Simulation summary

Crystal; Space group; Case; measured; Functional; Remark; Specific surface energy [J/m2]
Au; Fm-3m, No. 225; (111) surface, t_film = 14.1 Å; Au (Fm-3m): mean surface energy 1.37 J/m²; EAM (force field); -; 0.79
RuNi2Si6; I4/mmm; (100) surface, 3.9 Å film; -; PET-OMat-S (machine-learned potential); -; 1.28
cubic InN; -; (110) surface, t_film = 8.8 Å; -; DFT-PBE; doubtful: it includes the strain energy of another functional's geometry; 1.31
CoFe; R-3m, No. 166; (11-20) surface, t_film = 8.9 Å; -; DFT-PBE; -; 2.38
ZrGe2SiO8; Cmmm, No. 65; (010) surface, t_film = 9.6 Å; -; DFT-r2SCAN; -; 1.15
HfTiO4; C2/m, No. 12; (100) surface, t_film = 10.0 Å; -; DFT-r2SCAN; doubtful: it includes the strain energy of another functional's geometry; 1.37
B2CS; R3m, No. 160; (11-20) surface, t_film = 7.2 Å; -; DFT-PBEsol; -; 1.32
Mo; Im-3m; (001) surface, 9.5 Å film; Mo (Im-3m): mean surface energy 3 J/m²; MEAM (force field); -; 2.94
cubic PbF2; -; (111) surface, t_film = 3.4 Å; -; MACE-MPA-0 (machine-learned potential); -; 0.31
TaNb2C3; P-3m1; (10-10) surface, 5.4 Å film; -; DFT-PBE; doubtful: it includes the strain energy of another functional's geometry; 3.20
Na4MgTe2Cl2; I4/mmm, No. 139; (100) surface, t_film = 8.8 Å; -; PET-OMat-S+D3(BJ) (machine-learned potential); -; 0.32
ZrTiSiGe; P21/m; (010) surface, 7.4 Å film; -; DFT-PBEsol; -; 1.87
4H-Ag; P63/mmc, No. 194; (0001) surface, t_film = 4.7 Å; Ag (Fm-3m): mean surface energy 1.1 J/m² (at the melting point); PW91; -; 0.91
Pd2Au3; C2/m; (100) surface, 4.0 Å film; -; DFT-PBEsol; -; 1.47
B2 NiAl; Pm-3m, No. 221; (110) surface, t_film = 12.3 Å; -; optB88-vdW; -; 1.65
MgZnO2; R-3m, No. 166; (11-20) surface, t_film = 5.9 Å; -; DFT (LDA); -; 2.06